First-principles data

Cu3Ga3S4O2 [P-1] was studied in PBEsol, where its V/N equals 15.8 A^3/atom.
titanium chromium nitride (Ti4CrN5) [I4/mmm] was studied in MACE-MPA-0 (machine-learned potential) (remark: not the ground state), where its V/N equals 9.4 A^3/atom.
AlAg2BS4 [C2] was studied in MACE-MPA-0 (machine-learned potential), where its V/N equals 19.0 A^3/atom.
Within PET-OMat-S (machine-learned potential), SnGe3CSi7 [Cm] is found to have a V/N of 20.3 A^3/atom.
Measurements on DyAgSb2 (P4/nmm) find a volume of 23.78 Å³/atom (diffraction). DyAgSb2 [P4/nmm] was studied in SevenNet-0 (machine-learned potential), where its V/N equals 24.6 A^3/atom.
Zn4Mg4TeSe7 [Pm] was studied in HSE06, where its V/N equals 25.4 A^3/atom.
Within PBEsol, HgCu2SiTe4 [Pmn2_1] is found to have a V/N of 27.5 A^3/atom.
Within r2SCAN, LaSc5Al4 intermetallic [P4/mmm] is found to have a V/N of 21.5 A^3/atom.
Within r2SCAN, MgRhZn intermetallic [I4/mmm] is found to have a V/N of 15.9 A^3/atom.
ZrMnIn3 intermetallic [P2/m] was studied in r2SCAN (remark: not the ground state), where its V/N equals 21.2 A^3/atom.
Within PBEsol, ZrIrCuGa [F-43m] is found to have a V/N of 15.3 A^3/atom.
Bi3Tl4Na4Cs4Sb [R3m] was studied in PET-MAD-S 1.6 (machine-learned potential), where its V/N equals 40.4 A^3/atom.
CdMgRbCsSb2 [Pmm2] was studied in PBEsol, where its V/N equals 34.1 A^3/atom.
Within MACE-MPA-0 (machine-learned potential), ZrFe2Al intermetallic [Immm] is found to have a V/N of 14.1 A^3/atom.
Within MACE-MPA-0+D3(BJ) (machine-learned potential), beryllium mercury sulfide (BeHgS2) [I-42d] is found to have a V/N of 18.7 A^3/atom.
lutetium scandium germanide (LuScGe2) [Pm] was studied in r2SCAN, where its V/N equals 20.0 A^3/atom.
Within r2SCAN, GaBAl6N4As4 [P1] is found to have a V/N of 14.8 A^3/atom.
Within HSE06, VRb2F2Br4 [I4/mmm] is found to have a V/N of 31.0 A^3/atom.
InGaAl2N3P [Cm] was studied in PBEsol, where its V/N equals 13.9 A^3/atom.
Within SevenNet-l3i5 (machine-learned potential), Gd2B3C2 [Cmmm] is found to have a V/N of 12.5 A^3/atom.
Ta2RuNiSn2 intermetallic [I-42d] was studied in MACE-MPA-0 (machine-learned potential), where its V/N equals 18.8 A^3/atom.
Within PBEsol, YLaPo2 [P4/mmm] is found to have a V/N of 32.9 A^3/atom.
Within r2SCAN+D3(BJ), vanadium tin selenide (VSnSe4) [C2/m] is found to have a V/N of 23.2 A^3/atom.
In experiments on BiBr3 (C2/m), the volume is 36.37 Å³/atom (diffraction). bismuth tribromide (BiBr3) [P2_1/c] was studied in rev-vdW-DF2, where its V/N equals 35.6 A^3/atom.